DFT results

formula & space group & case & measured & functional & remark & result \\
\hline
rock-salt SnSb & - & under uniaxial strain of -0.5% in the [001] direction & - & WC & - & average DOS within approximately ±0.2 eV of the Fermi level 0.464 states/eV per atom; Fermi velocity averaged over the Fermi surface 13.30 10⁵ m/s \\
Li$_{2}$TaNbO$_{6}$ & R$\bar{3}$, #148 & +2% biaxial strain in (0001), no Poisson relaxation & - & PBEsol & - & theoretical energy gap 2.71 eV \\
ordered Sn$_{0.5}$Si$_{0.5}$C & P6$_{3}$mc, #186 & - & - & WC & - & theoretical lowest direct bandgap 2.050 eV \\
HfVS$_{4}$ & - & sheet & - & r2SCAN & - & average DOS within approximately ±0.2 eV of the Fermi level 0.280 states/eV per atom; spin polarization near E$_{F}$ 93.37 %; largest single-site spin moment (m$_{max}$) 1.151 μ_B \\
HfCu & Pm$\bar{3}$m, #221 & - & - & PET-OMAD-S (machine-learned potential) & - & bulk modulus 126 GPa \\
β-Sb$_{2}$O$_{3}$ & - & - & optical gap 3.3 eV (orthorhombic) & HSEsol & - & theoretical lowest direct bandgap 2.858 eV \\
CaPbTi$_{2}$O$_{6}$ & P4/mmm, #123 & at 4 GPa & - & PBEsol & - & volume change -1.996 % \\
AgCrS$_{2}$ & R3m, #160 & AFM, alternating (10$\bar{1}$1) planes & AgCrS2 (R3m): ordered moment 2.66 μB (for Cr, 1.5 K, neutron powder diffraction) & HSEsol & - & largest single-site spin moment (m$_{max}$) 2.928 μ_B \\
wurtzite AlAs & - & - & AlAs (F-43m): shear modulus 42.4 GPa, Young's modulus 116 GPa & LDA & - & G$_{VRH}$ 39.67 GPa; modulus of elasticity (Hill average) 101.3 GPa; elastic constant C$_{11}$ 134.6 GPa; elastic constant C$_{12}$ 53.20 GPa; elastic constant C$_{13}$ 38.40 GPa \\
Ti2Ru4IrAl3 & P4mm & -2.4% biaxial strain in the (001) plane & - & PBEsol & - & cell volume per atom 13.2 Å³/atom \\
Na5Cl4Br & R-3m & -1.5% biaxial strain in the (0001) plane & - & PBEsol0 & - & theoretical lowest direct bandgap 6.102 eV \\
TiSiC2 & R3m & - & - & PET-MAD-S 1.6+D3(BJ) (machine-learned potential) & - & elastic constant C$_{44}$ 66.10 GPa; Voigt-Reuss-Hill Poisson ratio ν$_{VRH}$ 0.272 \\
BiCrS$_{2}$Br$_{2}$ & Pmm2, #25 & under uniaxial strain of +3.6% in the [010] direction, other dimensions fixed & - & rev-vdW-DF2 & - & mean nearest-neighbour distance 2.620 Å; distance from bromine to the closest atom in its first coordination shell 2.540 Å; longest Br bond length in the first coordination shell 2.920 Å \\
Ag2CoAl & P4/mmm & at 4 GPa & - & EAM (force field) & - & cell volume per atom 15.1 Å³/atom \\
Mg$_{2}$GeSiN$_{4}$ & Pc, #7 & - & - & PBEsol+D3(BJ) & doubtful: it includes the strain energy of another functional's geometry & E$_{form}$ -1.04 eV/atom \\
SrAl2TiO6 & Imm2 & - & - & HSE06 & - & theoretical energy gap 3.70 eV \\
Mg2ZrTiS6 & R3 & -3% uniaxial strain along [11-20], other dimensions held & - & GLLB-SC & - & theoretical lowest direct bandgap 2.234 eV \\
ZrN & P63/mmc & -1.5% biaxial strain in the (0001) plane & - & PET-OMAD-S (machine-learned potential) & - & lowest zone-center optical phonon frequency (negative if imaginary) 181.0 cm-1 \\
TaNbV2O10 & Pm & -1.2% biaxial strain in the (100) plane & - & PBEsol & - & strain energy E$_{s}$ 4.182 meV/atom; average in-plane stress (σ$_{xx}$ + σ$_{yy}$)/2 (tensile > 0) -4.260 GPa \\
Sn2Si4C3Ge3 & P3m1 & - & - & rev-vdW-DF2 & - & E$_{form}$ 0.39 eV/atom \\
SrSnZr$_{2}$O$_{6}$ & Pmm2, #25 & - & - & MACE-MPA-0 (machine-learned potential) & - & lowest zone-center optical phonon frequency (negative if imaginary) 54.62 cm-1 \\
ordered AlP$_{0.25}$As$_{0.75}$ & Pmm2, #25 & keeping the Ga$_{4}$PAs$_{3}$ lattice & - & PBEsol & - & G$_{VRH}$ 41.05 GPa; modulus of elasticity (Hill average) 105.2 GPa; Voigt-Reuss-Hill Poisson ratio ν$_{VRH}$ 0.281; longitudinal acoustic velocity (polycrystalline average) 6.268 km/s; aggregate shear-wave velocity V$_{S}$ 3.458 km/s \\
W2Fe4ZnSn & R-3m & spins ferromagnetic & - & PW91 & - & average DOS within approximately ±0.4 eV of the Fermi level 0.704 states/eV per atom; spin polarization near E$_{F}$ 32.40 %; largest single-site spin moment (m$_{max}$) 1.213 μ_B \\
NaSn$_{2}$As$_{2}$ & R$\bar{3}$m, #166 & - & - & LAK & - & average DOS within approximately ±0.2 eV of the Fermi level 0.273 states/eV per atom \\
Ba$_{3}$ZrTi$_{2}$O$_{9}$ & Pmm2, #25 & under +1.12% shear between [100] and [010] & - & r2SCAN & doubtful: the cell may not be fully relaxed & mean nearest-neighbour distance 2.124 Å; distance from oxygen to the closest atom in its first coordination shell 1.830 Å; longest O bond length in the first coordination shell 2.139 Å \\
PbCdS$_{2}$ & R$\bar{3}$m, #166 & keeping the PbZnS$_{2}$ lattice & - & PET-MAD-S 1.6 (machine-learned potential) & - & elastic constant C$_{44}$ 47.74 GPa; Voigt-Reuss-Hill Poisson ratio ν$_{VRH}$ 0.344; longitudinal acoustic velocity (polycrystalline average) 4.392 km/s; aggregate shear-wave velocity V$_{S}$ 2.142 km/s; Debye temperature from elastic wave velocities 259.8 K \\
In$_{2}$GaAlO$_{6}$ & R3, #146 & - & - & SevenNet-l3i5 (machine-learned potential) & - & E$_{form}$ -1.95 eV/atom \\
TaPt$_{2}$Si$_{3}$ & Pmc2$_{1}$, #26 & - & - & r2SCAN & - & average DOS within approximately ±0.4 eV of the Fermi level 0.281 states/eV per atom \\
InAlAsBi & R3m, #160 & keeping the InAlAsSb lattice & - & B3LYP & - & theoretical lowest direct bandgap 0.360 eV \\
Ta$_{4}$GaTe$_{4}$Se$_{4}$ & F$\bar{4}$3m, #216 & - & - & r2SCAN & doubtful & average DOS within approximately ±0.4 eV of the Fermi level 0.405 states/eV per atom \\
ordered Si$_{0.5}$Ge$_{0.5}$ & Pmna, #53 & - & - & GW (G0W0 from PBE) & - & theoretical lowest direct bandgap 1.018 eV \\
InBSb$_{2}$ & P3m1, #156 & at 3 GPa & - & PBE & - & average DOS within approximately ±0.2 eV of the Fermi level 0.275 states/eV per atom; Fermi velocity averaged over the Fermi surface 5.105 10⁵ m/s \\